crystal  space group  system  theory  remark  calculated band-gap energy [eV]  observed
zirconium digermanide  #70  -  DFT (r2SCAN)  -  0.00  ZrGe2 (oC12 (ZrSi2), Cmcm): band gap = 0 eV (a metal, no gap)
SrCuO2  Cmcm  -  PBEsol+DMFT  -  1.51  optical gap = 1.42 eV (roughly, for light polarised along the Cu–O chains, at 300 K, by optical absorption and photoreflectance, on a single crystal)
TaNbS4  #164  1:1 superlattice  LDA (VWN)  -  0.00  -
TaNbPd2  #51  1:1 superlattice  hybrid DFT (HSE06)  -  0.00  -
HfZrCN  #187  2:2 superlattice  LAK  -  0.00  -
ZrSnS2Te2  #9  -  rVV10  -  0.00  -
GeSeS  #14  2:2 superlattice  HSE12s  -  2.76  -
NaCl-type mercury(II) telluride  -  -  hybrid DFT (HSE06)  -  0.00  HgTe (F-43m): band gap = 0.0 eV (300 K)
VRu3  #221  -  r2SCAN+SOC  -  0.00  -
Ru3AsP  #156  1:1 superlattice  hybrid DFT (HSE06)  -  0.00  -
Cr4Ga  #87  -  hybrid DFT (HSE06)  -  0.00  -
SrPd2Al  #59  -  BEEF-vdW  -  0.00  -
YLuTa2S8  P2/m  1 + 1 superlattice  BEEF-vdW  -  0.39  -
Ga2AlInPAs3  Pm  1 + 1 superlattice  hybrid DFT (HSE06)  -  1.46  -
BaSr2SnO  #123  -  SG4  -  0.00  -
AlGaS2Te  #44  1:1 superlattice  TASK  -  2.98  -
La2Au8InAg  P-4m2  1 + 1 superlattice  hybrid DFT (HSE06)  -  0.00  -
TaMoVCrC2  #6  1:1 superlattice  OFR2  -  0.00  -
ScAlSb2  #186  -  hybrid DFT (HSE06)  -  0.36  -
SrMg2AsP  #65  1:1 superlattice  hybrid DFT (HSE06)  -  1.08  -
VWIr4  #10  1:1 superlattice  hybrid DFT (HSE06)  -  0.00  -
Ni5CuSb2  #166  -  hybrid DFT (HSE06)  -  0.00  -
Bi4TeSeS  #160  1:1 superlattice  LAK  -  0.00  -
MgAl2Se4  #82  -  B3LYP  -  4.12  -
Zr2Ti2IrCu  #25  2:2 superlattice  hybrid DFT (HSE06)  -  0.00  -
GaTeSiAs  -  sheet, two layers, parallel, Te over Si  GLLB-SC  -  1.48  -
hcp Nb  P63/mmc  -  hybrid DFT (HSE06)  -  0.00  Nb (phase not stated): band gap = 0 eV (a metal, no gap)
Cs2LaReN4  #82  -  HSEsol  -  2.72  -
Ca3MgC  #221  -  hybrid DFT (HSE06)  -  0.00  -
SnGeSe4  #82  3:3 superlattice  GW (G₀W₀@r2SCAN)  -  2.63  -
ZrSnS2Se2  #8  -  r2SCAN+rVV10  -  0.00  -
CaMnO2  #59  4:4 superlattice  PBEsol+DMFT  not the ground state  3.69  -